Calculated properties

1. YSc4 (space group I4/m), (110) surface, t_film = 5.2 Å: DFT-HSE06 work function Φ 2.8 eV
2. ZrMo2Se4Te2, neutral tellurium vacancy (next to 1 Mo and 2 Zr) in a sheet, 27-atom simulation cell: DFT-r2SCAN (remark: doubtful) work function Φ 5.0 eV
3. KAuCdS2 (space group P2/c), (010) surface, t_film = 10.7 Å: DFT-r2SCAN calculated direct band gap 2.699 eV
4. PtPd6Ag (space group P4/mmm), Ni substituting for Pt, 1 in 4: PET-OMat-S (machine-learned potential) energy of substitution 0.2 eV
5. wolframite-type MgMoO4 (space group P2/c): DFT-PBEsol bulk modulus B 137 GPa
6. BeH2O2 (space group P2_12_12_1): DFT-HSE06 lattice parameter a 4.523 Å, unit cell dimension b 4.651 Å, c lattice constant 6.967 Å [experimental value: a = 4.53, b = 4.621, c = 7.048 Å (diffraction, on the paper's own axes)]
7. V2Pt9Au (space group P4/mmm): DFT-r2SCAN lattice parameter a 3.912 Å, c lattice constant 11.84 Å
8. SrZn2AlSi (space group I4mm), (100) surface, 10.6 Å film: HSE12s work function Φ 3.5 eV
9. Hf4CN3 (space group P4/mmm), (110) surface, 6.8 Å film: DFT-HSE06 (remark: doubtful: it includes the strain energy of another functional's geometry) surface formation energy 1.6 J m⁻²
10. CaAl2O4 (space group P2_1/m), cerium-for-calcium substitution, on 1 of 4 sublattice sites: DFT-r2SCAN (remark: doubtful: it includes the strain energy of another functional's geometry) energy of substitution 1.8 eV
11. SiP, sheet: DFT (LDA) EA 4.8 eV
12. Si5C (space group P2/m), neutral silicon vacancy (site 5 of 5), in the silicon-rich limit, using a cell of 48 atoms: DFT (LDA) (remark: doubtful: it includes the strain energy of another functional's geometry) E_f 1.3 eV
13. Sr2CuO2Cl2 (space group I4/mmm), I substituting for Cl, 1 in 10: DFT-r2SCAN lattice parameter a 3.950 Å, c lattice constant 16.71 Å, average distance from the dopant site to its 14 nearest neighbors 3.528 Å, volumetric strain based on volume per atom 5.431 %
14. Sn3Ge7Si2 (space group P3m1), Al substituting for Sn (next to 1 Ge and 3 Sn), 1 in 9: DFT-r2SCAN lattice parameter a 4.087 Å, c lattice constant 20.62 Å, average distance from the dopant site to its 4 nearest neighbors 2.562 Å, volumetric strain based on volume per atom -1.436 %
15. ZrCuGe2 (space group P4/nmm): DFT-r2SCAN density of states within about 0.4 eV of the Fermi energy 0.362 states/eV per atom
16. Zr2ZnAl (space group Amm2), (010) surface, t_film = 6.7 Å: DFT (LDA) (remark: doubtful: it includes the strain energy of another functional's geometry) surface formation energy 1.8 J m⁻²